Calculated properties

GaAl (Cm) by SevenNet-0 (machine-learned potential) → mean atomic volume 17 A^3/atom
Dy3Fe2Si7 (Cmmm, no. 65) by PBE → mean atomic volume 17 A^3/atom
rutile GeO2 (P42/mnm), +2% uniaxial strain along [100] by PBEsol+D3(BJ) → mean atomic volume 9 A^3/atom; vs measured: unstrained GeO2 (P42/mnm): volume = 9.20 Å³/atom (diffraction)
HfGeO4 (P-4m2, no. 115) by MACE-MPA-0+D3(BJ) (machine-learned potential) → mean atomic volume 11 A^3/atom; vs measured: HfGeO4 (I41/a): volume = 10.34 Å³/atom (diffraction)